Calculated properties

When Au3In2 (P-3m1) is measured, a = 4.537, c = 5.659 Å (X-ray diffraction). With r²SCAN, we obtain for ψ-Au₃In₂ a ρ_calc of 12.82 g cm⁻³, an average nearest-neighbour interatomic distance of 2.795 Å, a unit-cell parameter a of 4.629 Å, a c of 5.728 Å and a mean first-shell distance at the Au site of 2.987 Å.